Crystal; Symmetry; Case; Method; Remark; Result; experimental value
Al2B4AsP3Sb2; Cm; -; PET-OMat-S (machine-learned potential); -; B_0 98 GPa; -
AgZnAsSe4; I-4, #82; -; PBEsol; doubtful; "mean high-frequency relative permittivity 13.73; orientationally averaged refractive index in the long-wavelength limit 3.705"; -
HP-Bi2O3; P31c; +0.8% biaxial strain in the (0001) plane; HSE06; -; mean atomic volume 17 A^3/atom; unstrained Bi2O3 (P-421c): volume 16.91 Å³/atom (diffraction)
ordered MgCuAs0.5P0.5; Imma, #74; -; rMS-RPBEl; -; mixing enthalpy with respect to P4/nmm MgCuAs and P4/nmm MgCuP 6.151 meV atom⁻¹; -